Simulation summary

DFT-HSE06 predicts that InAl3N2P2 in No. 8 has a ΔEf of -0.51 eV atom⁻¹.
PET-OMat-S (machine-learned potential) gives CaLaIrNi in No. 38 a ΔEf of -0.41 eV atom⁻¹.
DFT-r2SCAN gives Al2Ga2N3P in No. 8 a ΔEf of -0.78 eV atom⁻¹.
DFT-r2SCAN predicts that Ga3InNAs3 in No. 25 has a ΔEf of -0.22 eV atom⁻¹.
DFT-PBEsol gives Ca2PtAuN in No. 123 a ΔEf of -0.77 eV atom⁻¹.
DFT-r2SCAN gives ScTiSnN in No. 186 a ΔEf of -1.28 eV atom⁻¹.
r²SCAN+rVV10 gives ordered AlP0.5Sb0.5 in No. 122 (remark: doubtful: it includes the strain energy of another functional's geometry) a ΔEf of -0.44 eV atom⁻¹.
DFT (LDA) predicts that CsScMnCl6 in No. 149 (remark: doubtful: it includes the strain energy of another functional's geometry) has a ΔEf of -1.98 eV atom⁻¹.
DFT-PBEsol gives Ca4Mg4SeSTe6 in No. 6 a ΔEf of -1.24 eV atom⁻¹.
MACE-MPA-0 (machine-learned potential) predicts that Cu2MgSiSeSTe2 in No. 8 has a ΔEf of -0.43 eV atom⁻¹.
DFT-r2SCAN predicts that Rb2LiSbCl6 in No. 225 has a ΔEf of -1.74 eV atom⁻¹.
DFT-HSE06 predicts that Ba2Pd3P in No. 25 (remark: doubtful: it includes the strain energy of another functional's geometry) has a ΔEf of -0.83 eV atom⁻¹.
DFT-PBEsol gives Sn3SiGe3C3 in No. 8 a ΔEf of 0.54 eV atom⁻¹.
DFT-PBEsol predicts that TaNb2V2N5 in No. 156 has a ΔEf of -1.29 eV atom⁻¹.
DFT-HSE06 gives AgSnBi in No. 216 (remark: doubtful: it includes the strain energy of another functional's geometry) a ΔEf of 0.10 eV atom⁻¹.
DFT-r2SCAN predicts that AuSn in I4/mmm has a ΔEf of -0.07 eV atom⁻¹. Experiment gives AuSn (P63/mmc) a formation enthalpy of -30.5 kJ/mol (at 273 K, by metal solution calorimetry).
MACE-MPA-0 (machine-learned potential) predicts that Lu4O in No. 221 has a ΔEf of -1.14 eV atom⁻¹.
MACE-MPA-0 (machine-learned potential) gives Ag2HgGeS2Te2 in No. 5 a ΔEf of -0.17 eV atom⁻¹.
DFT-PBEsol predicts that WGe5C6 in No. 21 has a ΔEf of 0.58 eV atom⁻¹.
MS2 gives Ba2SrS3 in No. 164 (remark: doubtful: it includes the strain energy of another functional's geometry) a ΔEf of -2.31 eV atom⁻¹.
rVV10 predicts that ordered HfS1.25Se0.75 in No. 6 has a ΔEf of -1.54 eV atom⁻¹.
rMS-RPBEl gives Ti2CN in No. 51 (remark: doubtful: it includes the strain energy of another functional's geometry) a ΔEf of -1.10 eV atom⁻¹.
r²SCAN+rVV10 predicts that PbSTe in No. 186 has a ΔEf of -0.08 eV atom⁻¹.
DFT-PBEsol predicts that Cs3NaSe in Pm-3m has a ΔEf of -0.57 eV atom⁻¹.